Formula	Symmetry	Case	Functional	Result	lab value
InVO4-V	-	-	r²SCAN	lowest zone-center optical phonon frequency (negative if imaginary) 92.91 cm⁻¹; direction-averaged optical dielectric constant 6.138; polarization-averaged long-wavelength refractive index 2.478	-
HfNbNiSi3	Amm2, No. 38	-	r²SCAN	ρ 7.506 g cm⁻³; mean nearest-neighbour distance 2.519 Å; cell length a 3.638 Å; length of lattice vector b 3.720 Å; unit cell dimension c 13.55 Å; average of the 10 shortest interatomic distances from the Nb site 2.654 Å	-
ZrVNbN3	P3m1, No. 156	in the unit cell of ZrTiNbN3	GGA-PBEsol	lowest zone-center optical phonon frequency (negative if imaginary) 117.1 cm⁻¹	-
GeO2	Pa-3, No. 205	-	WC	atomic volume 8.9 Å³/atom	GeO2 (P42/mnm): volume 9.26 Å³/atom (diffraction)
Ge2STe3	Cm	-	rVV10	atomic volume 32.9 Å³/atom	-
Ba3Mg2	P-3m1, No. 164	-	GGA-PBEsol	bulk resistivity at room temperature 107.1 μΩ·cm	-
Mn2OSe	Fdd2, No. 43	-	LDA	largest atomic spin magnetic moment 4.402 μ_B	-
CdZrNi2	P4/mmm, No. 123	-	SevenNet-l3i5 (machine-learned potential)	formation energy per atom -0.21 eV atom⁻¹	-